K2SrNi(NO2)6 (Fm-3): calculated and measured properties

Volume
- calculated, r2SCAN meta-GGA: 12.88 Å³/atom
- calculated, DFT (PBEsol): 12.78 Å³/atom
- calculated, MACE-MPA-0 (machine-learned potential): 13.94 Å³/atom
- calculated, r2SCAN+U: 13.08 Å³/atom
- lab: 13.18 Å³/atom (diffraction)

Lattice constant a
- calculated, r2SCAN meta-GGA: 10.43 Å
- lab: 10.51 Å (J2_1 or related cubic structure)
- lab: 10.49 Å